First-principles data

Crystal	Symmetry	Case	Method	Remark	Result	experiment
ferroelectric lithium niobate	R3c	+2.4% uniaxial strain along [11-20], other dimensions held	SevenNet-0 (machine-learned potential)	-	minimum optical phonon frequency ω_min at the Γ point (imaginary modes negative) 131.2 cm-1	-
ordered CuIn0.25Ga0.75O2	P-3m1	+2% biaxial strain in the (10-10) plane	DFT (PBEsol)	-	electron effective mass m* 0.50 m_e	-
CuAu-ordered GaSb0.5As0.5	P-4m2	-	SevenNet-0 (machine-learned potential)	-	single-crystal elastic constant C44 21.09 GPa; ν_VRH 0.325; empirically estimated Vickers hardness 2.719 GPa; longitudinal sound velocity v_l (polycrystalline) 3.651 km s⁻¹; polycrystalline shear wave velocity 1.858 km s⁻¹; θ_D from elastic constants 207.2 K	-
ordered Mg0.5Zn0.5O	F-43m	-	MACE-MPA-0 (machine-learned potential)	-	total energy with respect to the P-4m2-ordered phase 3.267 meV/atom	-
tetragonal calcium titanate	-	-1% biaxial strain in the (001) plane	rigid-ion Morse (force field)	-	strain-induced change in total energy 2.033 meV/atom; half-trace of the in-plane stress tensor (compression negative) -2.920 GPa	-
monoclinic Ba2BiTaO6	-	-	HSE06 hybrid DFT	-	calculated direct band gap 3.532 eV	Ba2BiTaO6 (R-3): band gap = 3.2 eV (film, 40 nm, optical absorption)
Sr2ZnN2	I4/mmm	-2% biaxial strain in the (100) plane	DFT (PBEsol)	doubtful	mean high-frequency relative permittivity 6.668; long-wavelength refractive index n_∞ averaged over polarisation directions 2.582	-
ordered In0.5Ga0.5N	R3m	-	DFT-LDA	doubtful: the gap is so narrow that the bands may be inverted	harmonic mean of the directional hole effective masses 0.124 m_e	-
Nb2MoVO8	Cmm2	-	PET-OMat-S (machine-learned potential)	not the ground state; doubtful: it relaxed to a cell whose proportions differ from the given one's by over 8%	bulk modulus B 195 GPa	-
AgCuPdSn	R3m	at 12 GPa	r2SCAN meta-GGA	-	density of electronic states g(E) within roughly 0.2 eV on either side of the Fermi level 0.293 states/eV per atom	-
H2CdO2	-	sheet, +1% biaxial strain in its plane	HSE06@PBE	-	ionization potential (IP) 5.75 eV	-
HgZnTe2	P-4m2	-4.5% uniaxial strain along [001], other dimensions held	DFT (PBE)	-	avg. NN distance r_NN 2.693 Å; minimum first-shell distance around Te 2.653 Å; longest center-to-vertex distance in the Te coordination polyhedron 2.812 Å	-
TiTaNi2Si4	P2/m	-	MACE-MPA-0 (machine-learned potential)	-	bulk modulus B 163 GPa	-
gold (Au)	Fm-3m	-	PBEsol+SOC	-	density of electronic states g(E) within roughly 0.2 eV on either side of the Fermi level 0.298 states/eV per atom; Fermi velocity averaged over the Fermi surface 12.90 10⁵ m/s	-
magnesium germanium nitride (MgGeN2)	P3m1	-	DFT (PBEsol)	-	cell parameter a 3.209 Å; c-axis length 5.372 Å; calculated density 4.330 g cm⁻³; avg. NN distance r_NN 1.876 Å	MgGeN2 (Pna21): density = 4.41 g/cm³ (X-ray density, X-ray powder diffraction)
Mo3ReS5Se3	P3m1	+2.4% uniaxial strain along [11-20]	DFT-LDA	-	density of electronic states g(E) within roughly 0.4 eV on either side of the Fermi level 0.316 states/eV per atom	-
thallium bismuth selenide (TlBiSe2)	R-3m	at 1.5 GPa	r2SCAN meta-GGA	-	cell parameter a 4.236 Å; c-axis length 22.49 Å; calculated density 8.141 g cm⁻³; avg. NN distance r_NN 3.018 Å; minimum first-shell distance around Se 2.950 Å; longest center-to-vertex distance in the Se coordination polyhedron 3.224 Å	TlBiSe2 (rhombohedral, R-3m) at ambient pressure: a = 4.24, c = 22.33 Å (hexagonal axes)
ordered ScIn0.5Ga0.5Se3	R3	-	SevenNet-0 (machine-learned potential)	-	single-crystal elastic constant C44 13.55 GPa; ν_VRH 0.387; longitudinal sound velocity v_l (polycrystalline) 4.002 km s⁻¹; polycrystalline shear wave velocity 1.721 km s⁻¹; θ_D from elastic constants 199.2 K	-
Al2Sc2InGa2N7	Imm2	-	LAK	doubtful: it includes the strain energy of another functional's geometry	formation energy from the elements -0.88 eV atom⁻¹	-
MoPF	P-6m2	-	r2SCAN+rVV10	-	density of electronic states g(E) within roughly 0.2 eV on either side of the Fermi level 0.806 states/eV per atom; spin polarization around the Fermi energy 41.25 %	-
Mo3Ir	Pm-3n	+1.5% biaxial strain in the (110) plane	DFT (PBEsol)	-	cell volume per atom 15.3 A^3/atom	-
ordered Al1.5In0.5BN3	P1	-	DFT (PBEsol)	-	cell volume per atom 9.3 A^3/atom	-
RuNi3Ge2Si2	Pm	-2% biaxial strain in the (001) plane	DFT (PBEsol)	-	longest center-to-vertex distance in the Ge coordination polyhedron 2.664 Å; strain perpendicular to the (001) plane 1.975 %	-
ordered ZnSe0.5Te0.5	R3m	+1% uniaxial strain along [0001]	Stillinger-Weber (force field)	-	minimum optical phonon frequency ω_min at the Γ point (imaginary modes negative) 76.03 cm-1	-
L11 NiCu	R-3m	-	DFT-LDA	doubtful	density of electronic states g(E) within roughly 0.2 eV on either side of the Fermi level 0.801 states/eV per atom	-
ordered Zn0.5Cd0.5O	Cm	+1% biaxial strain in the (010) plane	DFT (PBE)	doubtful: the gap is so narrow that the bands may be crossed or inverted	calculated direct band gap 0.053 eV	-
SnO2	P42/nmc	-	DFT (PBEsol)	doubtful: the cell is unstable against strain in DFT	single-crystal elastic constant C11 271.4 GPa; single-crystal elastic constant C12 251.1 GPa; single-crystal elastic constant C13 75.49 GPa; single-crystal elastic constant C33 206.5 GPa; single-crystal elastic constant C44 -19.12 GPa	-
cesium chloride (CsCl)	Pm-3m	-3% biaxial strain in the (110) plane	DFT (PBE)	-	calculated direct band gap 5.116 eV	unstrained CsCl (Pm-3m): band gap = 8.3 eV
NaMo3Se3	P6_3/m	-1.5% biaxial strain in the (11-20) plane	GFN1-xTB (tight binding)	-	calculated bandgap 0.00 eV	-
YIn2GaN4	Cm	-	DFT (PBE)	-	bulk modulus B 122 GPa	-
MoReSe4	P-6m2	-	rev-vdW-DF2	-	density of electronic states g(E) within roughly 0.2 eV on either side of the Fermi level 0.618 states/eV per atom	-
ScTaIn2As2	F222	+2.25% biaxial strain in the (001) plane	DFT (PBEsol)	-	cell parameter a 5.439 Å; unit cell dimension b 9.324 Å; c-axis length 9.237 Å; calculated density 8.584 g cm⁻³; avg. NN distance r_NN 2.787 Å; minimum first-shell distance around As 2.787 Å	-